## (011)-oriented AlMg11Ca surface (space group C2/m, No. 12)
r²SCAN results
γ_surf: 0.79 J m-2

## NbTi8AlCa10Si10O50 (space group P-1, No. 2)
a hybrid's calculation of manganese's light (HSE06 ΔSCF on r2SCAN+U's structure, scaled to measurement) results
Mn²⁺ emission energy: 1.999 eV